Simulation summary

compound & symmetry & system & experiment & theory & remark & result \\
\hline
ZrNbN$_{2}$ & Pmma, no. 51 & neutral C$_{\mathrm{i}}$, 32-atom cell, μ$_{i}$ = μ$_{i}$(pure element) & - & revTPSS & doubtful: it includes the strain energy of another functional's geometry & formation energy 5.21 eV \\
TaMoS4 & P-6m2 & P substituting for S (next to 3 Mo), 1 in 16 & - & PBE+D3(BJ) & - & lattice constant a 3.237 Å; lattice constant c 11.85 Å; mean distance from the doped site to its 3 nearest neighbours 2.421 Å; change in volume per atom -0.608 % \\
FeB-type HfSi & Pnma & (001) surface, 5.2 Å film & - & PBEsol & - & work function 4.22 eV \\
CuPt-ordered GaAlAs$_{2}$(11$\bar{2}$0) surface & - & film thickness 10.1 Å & - & PET-OMAD-S+D3(BJ) (machine-learned potential) & - & surface energy 1.00 J/m² \\
CdSbS$_{2}$Cl & Pnma, no. 62 & Se$_{\mathrm{Cl}}$, 12.5% Se doping & - & PBE & - & lattice constant a 9.657 Å; lattice constant b 3.946 Å; lattice constant c 12.91 Å; mean distance from the doped site to its 2 nearest neighbours 2.677 Å; change in volume per atom 0.153 % \\
CsLaNF & R3m, no. 160 & C$_{\mathrm{N}}$, 1 of 7 replaced & - & PBEsol+D3(BJ) & - & net spin moment of the cell 0.999 μB; largest spin moment on one atom 0.337 μB \\
GaBi & P4/nmm, no. 129 & Cd$_{\mathrm{Ga}}$, 12.5% Cd doping & - & LDA & - & density of states within about 0.4 eV of the Fermi level 0.407 states/eV per atom \\
MgCd$_{3}$O$_{4}$(010) surface & Amm2, no. 38 & film thickness 12.9 Å & - & PBEsol & - & electron affinity 5.01 eV \\
ordered GeS0.2Se0.2Te0.6 & Cm & - & - & LDA & - & hole mass (harmonic mean over directions) 0.252 m_e \\
HfS$_{2}$ & P6$_{3}$/mmc, no. 194 & 2D sheet, 2 monolayers & HfS2 (P-3m1): band gap 1.96 eV (n-type) & r2SCAN & - & computed band gap 1.02 eV \\
HfTiSe$_{4}$ & - & Cl$_{\mathrm{Se}}$ (next to 2 Hf and 1 Ti) in a sheet, 6.25% Cl doping & - & PBE & - & height between the outermost atoms 3.243 Å; mean distance from the doped site to its 3 nearest neighbours 2.681 Å; change in area per atom -0.008 % \\
GeBi4Te7 & P-3m1 & neutral Te-on-Bi antisite (site 1 of 2), 36-atom cell & - & rVV10 & - & mean outward shift of the defect site's first shell of neighbours -0.023 Å; largest shift of a host atom 0.071 Å \\
Li$_{4}$Au$_{2}$GaPb & R3m, no. 160 & In$_{\mathrm{Pb}}$, 1 of 4 replaced & - & PBE & - & substitution energy -0.31 eV \\
Ge2SSe & P21/m & sheet, 1 layer & - & rev-vdW-DF2 & - & electron affinity 3.50 eV \\
h-MgO(10$\bar{1}$0) surface & - & film thickness 12.2 Å & bulk MgO (Fm-3m): band gap 7.8 eV & rSCAN & - & computed smallest direct gap 3.599 eV \\
Ge$_{5}$Si & Imm2, no. 44 & - & - & LDA & - & computed smallest direct gap 0.549 eV \\
AgP$_{2}$VSe$_{6}$ & C2, no. 5 & 2D sheet, 2 monolayers & - & PBE+D3(BJ) & - & largest spin moment on one atom 1.833 μB \\
HfSSe & - & neutral Se vacancy in a sheet, 36-atom cell & - & HSE06 & - & ionization energy 4.86 eV \\
rhombohedral graphite (C) & R-3m & neutral C vacancy, under -0.75% of biaxial strain in the (0001) plane, 32-atom cell & undoped C (diamond, Fd-3m): band gap 5.45 eV & vdW-DF & doubtful: the moment doesn't fit the electron count, so bands are partly filled on this k-mesh & computed widest gap near the Fermi level 0.290 eV; computed gap between filled and empty levels 0.000 eV \\
Sn2SSe & R-3m & - & - & PBE & - & volume 26.4 Å³ per atom \\
HfZrC & Pmn2$_{1}$, no. 31 & - & - & PET-OMat-S (machine-learned potential) & - & formation energy -0.65 eV per atom \\
Cs$_{3}$TaO$_{8}$ & I$\bar{4}$2m, no. 121 & N$_{\mathrm{O}}$ (site 1 of 2), 1 of 16 replaced & - & WC & - & net spin moment of the cell 1 μB; largest spin moment on one atom 0.650 μB \\
ZrO$_{2}$(100) surface & P4$_{2}$/nmc, no. 137 & film thickness 9.1 Å & - & PBEsol & - & ionization energy 5.10 eV \\
Sn$_{4}$Si$_{3}$GeO$_{16}$ & Immm, no. 71 & - & - & RPBE & doubtful: it includes the strain energy of another functional's geometry & formation energy -1.67 eV per atom \\